Q: What does MACE-MPA-0 (machine-learned potential) give for Ti6InSn (P-6m2)?
A: The minimum optical phonon frequency ω_min at the Γ point (imaginary modes negative) is 79.30 cm^-1.

Task: estimate the r²SCAN result for Cd7HgS8 (P3m1).
Answer: a 4.168 angstrom, c-axis length 27.09 angstrom, density 5.067 g/cm³ and mean NN distance 2.546 angstrom

Q: What does HSE give for Pd2Ga2Ge (P-3m1)?
A: The ΔH_f is -0.5 eV atom⁻¹.

Task: estimate the vdW-DF-cx result for zirconium orthogermanate (Cmmm).
Answer: transverse acoustic velocity v_T in polycrystalline form 4.202 km/s and Debye temperature from elastic constants 620.6 K

Q: What does optB88-vdW give for Hg4SSeTe2 (I-42m) (+1.2% uniaxial strain along [110])?
A: The E_strain is 0.492 meV atom⁻¹ and the uniaxial stress (tension positive) is 0.391 GPa.

Task: estimate the GGA-PBEsol result for SnSi2Ge3N8 (Pm).
Answer: isotropic shear modulus μ (Hill approximation) 70.33 GPa, VRH Young's modulus 187.0 GPa, ω_max(Γ) of the simulation cell 982.7 cm^-1, ΔE_mix vs. Pm SnSi5N8 and Pm SnGe5N8 -2.508 meV atom⁻¹, Poisson's ratio (Hill) 0.330 and empirically predicted hardness H_V 10.62 GPa

Task: estimate the r²SCAN result for CoCd3O4 (Pmmm) (remark: doubtful: the run may have ended in a false, metastable or unconverged electronic or spin state).
Answer: DOS within ~0.4 eV of E_F 0.298 states/eV per atom and ω_max(Γ) of the simulation cell 498.0 cm^-1

Q: What does GFN1-xTB (tight binding) give for A15 wolfram (+1% uniaxial strain along [110]) (remark: without LO-TO splitting)?
A: The highest phonon wavenumber at q = 0 (without LO–TO splitting) is 376 cm^-1.

Task: estimate the r²SCAN+D3(BJ) result for TiSnTaSe6 (P3m1) (-1% biaxial strain in the (10-10) plane).
Answer: minimum optical phonon frequency ω_min at the Γ point (imaginary modes negative) 20.90 cm^-1

Q: What does HSE give for Ti3Ir2Pt (P4/mmm) (+1.2% biaxial strain in the (001) plane)?
A: The volume is 15 A^3/atom.

Q: What does HSE give for Zn8Sn3GeO16 (Cm)?
A: The density is 6.261 g/cm³, the mean NN distance is 1.960 angstrom, the a is 15.01 angstrom, the cell parameter along the b axis is 6.034 angstrom, the c-axis length is 8.649 angstrom and the conventional unit-cell parameter β is 125.1 deg.

Q: What does GGA-PBEsol give for Ti2Sn (I4/mmm)?
A: The density is 6.680 g/cm³, the mean NN distance is 2.841 angstrom, the a is 3.443 angstrom, the c-axis length is 8.991 angstrom and the mean bond length between the Ti site and its 14 nearest neighbours is 3.043 angstrom.

As measured, RuO2 (P42/mnm) has a volume of 10.46 Å³/atom (diffraction).
Task: estimate the r²SCAN result for rutile ruthenia.
Answer: volume 10 A^3/atom

In the lab, NiS (α) shows a formation enthalpy of -82 kJ/mol.
Task: estimate the SCAN+rVV10 result for NiS (Fm-3m).
Answer: ΔH_f -0.4 eV atom⁻¹

Q: What does r²SCAN give for La2CrMoO8 (C2) (remark: doubtful)?
A: The ΔH_f is -2.9 eV atom⁻¹.

Task: estimate the r²SCAN result for GeSe2O6 (P2_1/c).
Answer: ΔH_f -1.1 eV atom⁻¹

Task: estimate the HSE result for CdMnTe2 (Pmm2) (on the lattice of CdZnTe2).
Answer: largest local magnetic moment (spin contribution) 4.645 Bohr magnetons

Task: estimate the GGA-PBEsol result for GaAlWO6 (P-31c) (remark: without LO-TO splitting).
Answer: highest phonon wavenumber at q = 0 (without LO–TO splitting) 814 cm^-1

Task: estimate the MGGAC result for In2AlGaS4 (P1).
Answer: average electron effective mass 0.30 m_0

Measurements on unstrained Nb3Si (Pm-3m) find a volume of 18.79 Å³/atom (diffraction).
Task: estimate the GGA-PBEsol result for A15 Nb3Si (Pm-3n) (+2% biaxial strain in the (001) plane).
Answer: volume 17 A^3/atom

Q: What does HSE give for NaCaCdInBr6 (R3)?
A: The calculated bandgap energy is 3.2 eV.

Q: What does rVV10 give for ZrTiSe2Te2 (P3m1) (+1% uniaxial strain along [11-20])?
A: The calculated bandgap energy is 0.0 eV.

Task: estimate the GGA-PBEsol result for AuAg2Zn (I4/mmm).
Answer: volume 16 A^3/atom

Task: estimate the HSE result for delta-Al3Ni2 (+0.75% shear strain between [0001] and [11-20]).
Answer: minimum optical phonon frequency ω_min at the Γ point (imaginary modes negative) 205.0 cm^-1